Simulation summary

Mn5Si (Cmmm) by MS-B86bl (remark: doubtful: it includes the strain energy of another functional's geometry) -> ΔHf -0.10 eV atom⁻¹
Sn3Ge8C (P3m1) by r²SCAN -> minimum optical phonon frequency ω_min at the Γ point (imaginary modes negative) 31.00 1/cm
LuMoO4Cl (P-1) by B3LYP -> atomic volume 17.4 Å^3/atom
InAl5P3Sb3 (P3m1) by HSE -> elastic stiffness constant C13 34.33 GPa, elastic stiffness constant C33 138.0 GPa, elastic stiffness constant C44 32.22 GPa, ν_VRH 0.262, calculated Vickers hardness (empirical relation) 5.590 GPa, polycrystalline longitudinal sound velocity 5.468 km s⁻¹
indium gallium aluminum arsenide (In2Ga2AlAs5) (I-4m2), constrained to the In2Ga2AlSb5 lattice by HSE -> calculated electronic band gap 0.00 eV
gallium aluminum arsenide (Ga3AlAs4) (P3m1) by optB86b-vdW -> atomic volume 23.2 Å^3/atom
beryllium copper gallium sulfide (BeCuGaS3) (Cm) by PBEsol+D3(BJ) -> atomic volume 16.6 Å^3/atom
scandium titanium tin nitride (Sc3TiSn2N2) (P3m1) by r²SCAN -> ΔHf -1.35 eV atom⁻¹
LaPt3Al2 (P6/mmm), +6.75% shear strain between [0001] and [11-20] by GGA-PBEsol -> calculated electronic band gap 0.00 eV
HfS2 (hafnium(IV) sulfide) (R-3m), uniaxial strain ε = +0.5% along [0001] by evGW0@PBEsol (remark: doubtful: the step to a band edge, which was taken from another method's bands, may not hold here) -> calculated electronic band gap 2.03 eV; vs measured: HfS2 (P-3m1): band gap = 2.06 eV (an indirect gap, at 20 K, by optical transmittance and thermoreflectance, on a single crystal)
NaAgCdGeSe4 (I-4) by vdW-DF3-opt1 -> calculated electronic band gap 0.73 eV
Cs4Pt2S2TeSe (Cm) by r²SCAN -> atomic volume 32.5 Å^3/atom
MoZn2 intermetallic (R-3m) by HSE -> minimum optical phonon frequency ω_min at the Γ point (imaginary modes negative) 91.43 1/cm
V3Zn6Al2Ga intermetallic (C2/m), at a pressure of 2 GPa by PET-OMAD-S (machine-learned potential) -> minimum optical phonon frequency ω_min at the Γ point (imaginary modes negative) 119.3 1/cm
Al5AsSb4 (R3m) by GGA-PBEsol -> electron effective mass m* 0.11 m₀
titanium niobium molybdenum nitride (Ti2NbMoN2) (Imm2) by HSE -> calculated electronic band gap 0.00 eV
TaCu3 (Pm-3m) by HSE12 (remark: without LO-TO splitting) -> ω_max(Γ) 147 1/cm
MgZnPb2As4 (I-4), on the lattice of MgZnSn2As4 by MACE-MPA-0 (machine-learned potential) -> minimum optical phonon frequency ω_min at the Γ point (imaginary modes negative) 42.90 1/cm
potassium gold chloride (K2AuCl4) (P4/mmm) by HSE -> atomic volume 30.8 Å^3/atom
Fe2CuAl3 (P4/mmm), +1.5% uniaxial strain along [110] by GGA-PBEsol -> minimum optical phonon frequency ω_min at the Γ point (imaginary modes negative) 145.7 1/cm
La4Al3PtGe4 (C2) by r²SCAN -> average bond length from Al to its 3 closest atoms 2.503 angstrom, average bond length from Pt to its 3 closest atoms 2.501 angstrom
TaW3 intermetallic (Immm), +2% biaxial strain in (001), no Poisson relaxation by r²SCAN -> avg. NN distance rNN 2.774 angstrom, shortest Ta nearest-neighbour distance 2.817 angstrom, maximum first-shell bond length around tantalum 2.821 angstrom
Zn5S3SeTe (R3m), (10-10) in-plane biaxial strain of -1.5% by HSE12s -> atomic volume 21.9 Å^3/atom
Nb2InC (niobium indium carbide) (R3m) by GGA-PBEsol -> atomic volume 15.4 Å^3/atom
iron tin fluoride (FeSnF6) (R-3) by GGA-PBEsol -> mean density of states in a window of roughly ±0.2 eV centred on EF 0.606 states/eV per atom, near-EF spin polarization -94.90 %, largest atomic spin magnetic moment 3.595 μB
gallium aluminum bismuth antimonide (Ga3Al2Bi2Sb3) (C2) by r2SCAN+D4 -> hole effective mass (harmonic mean over directions) 0.052 m₀, enthalpy of mixing ΔH_mix from the C2 end members Ga3Al2Sb5 and Ga3Al2Bi5 5.937 meV per atom
Ga5P3As2 (I-4m2) by r²SCAN -> calculated direct band gap 1.647 eV; vs measured: GaP0.6As0.4 (alloy, F-43m): smallest direct gap = 2.16 eV (polycrystal, 1e+17 carriers per cm³, 300 K, electroreflectance)
Hf2RuPd intermetallic (Fm-3m) by HSE12 -> calculated electronic band gap 0.00 eV
Sr4Au (P2/m) by GGA-PBEsol -> mean density of states in a window of roughly ±0.4 eV centred on EF 1.022 states/eV per atom, Γ-point frequency of the computational cell's topmost phonon branch 121.3 1/cm
lead aluminum tin oxide (PbAl2SnO6) (Amm2) by HSEsol+SOC -> calculated electronic band gap 2.63 eV
SnGe2SiO8 (Cmmm) by GGA-PBEsol -> polycrystalline transverse sound velocity 4.654 km s⁻¹, Debye temperature derived from elastic moduli 723.0 K
MgCaO2 (R-3m), -0.8% biaxial strain in the (0001) plane by r2SCAN+D3(BJ) -> static k value 11.9